First-principles data

[r²SCAN] AlB7N8 in P3m1, -1% biaxial strain in the (0001) plane: length of lattice vector a = 2.593 angstrom, c-axis length = 17.39 angstrom, D_calc = 3.519 g cm⁻³, mean nearest-neighbour (NN) spacing = 1.574 angstrom, d_min(B–first shell) = 1.532 angstrom, longest B–neighbour distance in the first coordination sphere = 1.590 angstrom
[r²SCAN] CaGaH5 in P21, No. 4, +3% biaxial strain in the (001) plane: length of lattice vector a = 4.751 angstrom, cell length b = 4.110 angstrom, c-axis length = 7.867 angstrom, D_calc = 2.483 g cm⁻³, longest H–neighbour distance in the first coordination sphere = 2.605 angstrom, relative change in the (001) interplanar spacing = -2.175 %
[r²SCAN] Hg4ZnSeTe4 in R3m, No. 160: length of lattice vector a = 4.529 angstrom, c-axis length = 55.53 angstrom, D_calc = 7.359 g cm⁻³, mean nearest-neighbour (NN) spacing = 2.735 angstrom
[r²SCAN] GeSi3 in Cmcm, No. 63, -1.5% biaxial strain in the (001) plane: length of lattice vector a = 7.649 angstrom, cell length b = 10.80 angstrom, c-axis length = 3.914 angstrom, D_calc = 3.221 g cm⁻³, mean nearest-neighbour (NN) spacing = 2.338 angstrom, d_min(Si–first shell) = 2.325 angstrom
[r²SCAN] KAgF2 in P63/mmc, No. 194: length of lattice vector a = 3.521 angstrom, c-axis length = 12.22 angstrom, D_calc = 4.681 g cm⁻³, mean nearest-neighbour (NN) spacing = 2.524 angstrom, d_min(F–first shell) = 2.504 angstrom, longest F–neighbour distance in the first coordination sphere = 2.925 angstrom
[r²SCAN] MgInGa4S8 in F-43m, No. 216, -2% uniaxial strain along [111]: length of lattice vector a = 10.37 angstrom, D_calc = 4.021 g cm⁻³, mean nearest-neighbour (NN) spacing = 2.446 angstrom, d_min(Ga–first shell) = 2.452 angstrom, longest Ga–neighbour distance in the first coordination sphere = 2.527 angstrom, mean ε_trans = 0.582 %
[r2SCAN+D3(BJ)] InSbS4 in P2/m, No. 10: length of lattice vector a = 5.893 angstrom, cell length b = 3.663 angstrom, c-axis length = 6.377 angstrom, D_calc = 4.401 g cm⁻³, mean nearest-neighbour (NN) spacing = 2.536 angstrom, mean bond length at the In site for 6-fold coordination = 2.617 angstrom
[r²SCAN] 3R-LaCuO2: length of lattice vector a = 3.853 angstrom, c-axis length = 16.89 angstrom, D_calc = 5.380 g cm⁻³, mean nearest-neighbour (NN) spacing = 1.958 angstrom, mean bond length at the La site for 6-fold coordination = 2.447 angstrom; vs measured: a = 3.833, c = 17.092 Å (delafossite)
[r²SCAN] Zr3InC in Pm-3m, No. 221: length of lattice vector a = 4.567 angstrom, D_calc = 6.980 g cm⁻³, mean nearest-neighbour (NN) spacing = 2.473 angstrom
[r²SCAN] AgAuIn2 in P4/mmm, No. 123, at 10 GPa: length of lattice vector a = 3.612 angstrom, c-axis length = 5.723 angstrom, D_calc = 11.88 g cm⁻³, mean nearest-neighbour (NN) spacing = 2.856 angstrom, average distance from the Ag site to its 8 nearest neighbors = 2.913 angstrom
[r2SCAN+D3(BJ)] SiC in Cmmm, +0.8% biaxial strain in the (001) plane: length of lattice vector a = 3.821 angstrom, cell length b = 9.703 angstrom, c-axis length = 3.134 angstrom, D_calc = 2.292 g cm⁻³, mean nearest-neighbour (NN) spacing = 1.623 angstrom, d_min(C–first shell) = 1.372 angstrom; vs measured: unstrained SiC (6H, P63mc): density = 3.211 g/cm³ (300 K)
[r²SCAN] Ir5Pt in P4/mmm, No. 123: length of lattice vector a = 2.726 angstrom, c-axis length = 11.61 angstrom, D_calc = 22.24 g cm⁻³, mean nearest-neighbour (NN) spacing = 2.698 angstrom, mean bond length at the Pt site for 12-fold coordination = 2.765 angstrom
[r²SCAN] LiNbO3-type MgTiO3 in R3c: length of lattice vector a = 5.069 angstrom, c-axis length = 13.74 angstrom, D_calc = 3.916 g cm⁻³, mean nearest-neighbour (NN) spacing = 1.888 angstrom, d_min(Mg–first shell) = 2.045 angstrom, longest Mg–neighbour distance in the first coordination sphere = 2.138 angstrom; vs measured: a = 5.077, c = 13.716 Å (LiNbO3-type, quenched from 21 GPa and 1600 °C, measured at ambient pressure, powder X-ray diffraction); MgTiO3 (hexagonal, R-3): density = 4 g/cm³ (approximate)
[r²SCAN] 2-MnP4 in P-1: length of lattice vector a = 5.096 angstrom, cell length b = 5.815 angstrom, c-axis length = 5.842 angstrom, D_calc = 4.095 g cm⁻³, mean nearest-neighbour (NN) spacing = 2.207 angstrom, mean bond length at the P site for 4-fold coordination = 2.244 angstrom; vs measured: a = 5.861, b = 5.104, c = 5.836 Å (diffraction, on the paper's own axes), density = 4.065 g/cm³ (triclinic 2-layer (2L), 298 K, X-ray density)
[r2SCAN+rVV10] TaSnPtS6 in Cm, No. 8: length of lattice vector a = 18.79 angstrom, cell length b = 3.536 angstrom, c-axis length = 5.698 angstrom, D_calc = 6.030 g cm⁻³, mean nearest-neighbour (NN) spacing = 2.433 angstrom, cell angle beta (conventional cell) = 90.96 deg
[r²SCAN] Ga2AlAs3 in I-4m2, No. 119: length of lattice vector a = 4.014 angstrom, c-axis length = 16.98 angstrom, D_calc = 4.749 g cm⁻³, mean nearest-neighbour (NN) spacing = 2.454 angstrom, d_min(As–first shell) = 2.453 angstrom, longest As–neighbour distance in the first coordination sphere = 2.459 angstrom
[r²SCAN] Ag2O3 in Fdd2, No. 43: length of lattice vector a = 10.51 angstrom, cell length b = 12.92 angstrom, c-axis length = 3.681 angstrom, D_calc = 7.012 g cm⁻³, mean nearest-neighbour (NN) spacing = 1.984 angstrom; vs measured: a = 10.49, b = 12.869, c = 3.664 Å (diffraction, on the paper's own axes), density = 7.084 g/cm³
[GGA-PBEsol] BiSeO in I4/mmm, No. 139: length of lattice vector a = 3.976 angstrom, c-axis length = 15.38 angstrom, D_calc = 8.306 g cm⁻³, mean nearest-neighbour (NN) spacing = 2.354 angstrom, d_min(Se–first shell) = 2.355 angstrom, longest Se–neighbour distance in the first coordination sphere = 2.355 angstrom
[GGA-PBEsol] Rb2HgO2 in I4/mmm, No. 139, -3% biaxial strain in the (110) plane: length of lattice vector a = 4.099 angstrom, c-axis length = 13.77 angstrom, D_calc = 5.798 g cm⁻³, mean nearest-neighbour (NN) spacing = 2.239 angstrom, d_min(Rb–first shell) = 2.646 angstrom, longest Rb–neighbour distance in the first coordination sphere = 2.986 angstrom; vs measured: unstrained Rb2HgO2 (I4/mmm): a = 4.139, c = 14.239 Å (diffraction)
[r²SCAN] ZnCdO2 in P4/mmm, +3.6% uniaxial strain along [001]: length of lattice vector a = 3.165 angstrom, c-axis length = 4.677 angstrom, D_calc = 7.434 g cm⁻³, mean nearest-neighbour (NN) spacing = 2.238 angstrom, d_min(Zn–first shell) = 2.238 angstrom, longest Zn–neighbour distance in the first coordination sphere = 2.339 angstrom
[r2SCAN+D3(BJ)] In2Se5S in P1, +2% uniaxial strain along [001]: length of lattice vector a = 4.030 angstrom, cell length b = 6.912 angstrom, c-axis length = 9.085 angstrom, D_calc = 4.815 g cm⁻³, mean nearest-neighbour (NN) spacing = 2.432 angstrom, d_min(In–first shell) = 2.486 angstrom
[r²SCAN] GaPSSe3 in P1, +1.5% biaxial strain in the (001) plane: length of lattice vector a = 5.854 angstrom, cell length b = 5.949 angstrom, c-axis length = 6.097 angstrom, D_calc = 3.904 g cm⁻³, mean nearest-neighbour (NN) spacing = 2.181 angstrom, d_min(Se–first shell) = 2.216 angstrom
[r2SCAN+D3(BJ)] ZrTa3Si4Te4 in I4mm, No. 107: length of lattice vector a = 5.019 angstrom, c-axis length = 20.21 angstrom, D_calc = 8.199 g cm⁻³, mean nearest-neighbour (NN) spacing = 2.679 angstrom, mean bond length at the Si site for 8-fold coordination = 2.586 angstrom
[r²SCAN] BaAuAs in P-6m2, No. 187: length of lattice vector a = 4.549 angstrom, c-axis length = 4.619 angstrom, D_calc = 8.208 g cm⁻³, mean nearest-neighbour (NN) spacing = 2.917 angstrom, mean bond length at the Au site for 3-fold coordination = 2.627 angstrom
[r²SCAN] Ga4AlBP6 in P3m1, No. 156: length of lattice vector a = 3.762 angstrom, c-axis length = 18.51 angstrom, D_calc = 3.679 g cm⁻³, mean nearest-neighbour (NN) spacing = 2.260 angstrom
[r²SCAN] RuPd2NiGe2 in P-4m2: length of lattice vector a = 3.677 angstrom, c-axis length = 6.390 angstrom, D_calc = 9.952 g cm⁻³, mean nearest-neighbour (NN) spacing = 2.427 angstrom, d_min(Ru–first shell) = 2.419 angstrom, longest Ru–neighbour distance in the first coordination sphere = 2.600 angstrom
[r²SCAN] SrCaLa4In2N2 in I4/mmm, No. 139, +3.6% uniaxial strain along [110]: length of lattice vector a = 7.358 angstrom, c-axis length = 10.14 angstrom, D_calc = 5.700 g cm⁻³, mean nearest-neighbour (NN) spacing = 2.758 angstrom, d_min(Ca–first shell) = 2.462 angstrom, longest Ca–neighbour distance in the first coordination sphere = 2.462 angstrom
[HSE] stannite-type CuMn2InSe4, -1.5% biaxial strain in the (001) plane: length of lattice vector a = 5.779 angstrom, c-axis length = 12.00 angstrom, D_calc = 5.006 g cm⁻³, mean nearest-neighbour (NN) spacing = 2.494 angstrom, d_min(Mn–first shell) = 2.548 angstrom, longest Mn–neighbour distance in the first coordination sphere = 2.548 angstrom; vs measured: unstrained CuMn2InSe4 (I-42m): a = 5.811, c = 11.574 Å (powder X-ray diffraction)
[r²SCAN] TiCr2 in Fd-3m, No. 227, +0.5% uniaxial strain along [111]: length of lattice vector a = 6.827 angstrom, D_calc = 6.340 g cm⁻³, mean nearest-neighbour (NN) spacing = 2.549 angstrom, d_min(Cr–first shell) = 2.408 angstrom, longest Cr–neighbour distance in the first coordination sphere = 2.419 angstrom, mean ε_trans = -0.158 %; vs measured: unstrained TiCr2 (C15, Fd-3m): a = 6.932 Å
[r²SCAN] body-centered cubic W: length of lattice vector a = 3.169 angstrom, D_calc = 19.18 g cm⁻³, mean nearest-neighbour (NN) spacing = 2.744 angstrom, mean bond length at the W site for 8-fold coordination = 2.744 angstrom; vs measured: a = 3.16 Å (bcc, 298 K), density = 19.3 g/cm³ (bulk)
[r²SCAN] Mo3Ni in Cmmm, No. 65: length of lattice vector a = 3.228 angstrom, cell length b = 4.223 angstrom, c-axis length = 8.421 angstrom, D_calc = 10.03 g cm⁻³, mean nearest-neighbour (NN) spacing = 2.567 angstrom
[GGA-PBEsol] MgPbSnSe3 in P3m1, No. 156: length of lattice vector a = 4.133 angstrom, c-axis length = 10.21 angstrom, D_calc = 6.459 g cm⁻³, mean nearest-neighbour (NN) spacing = 2.882 angstrom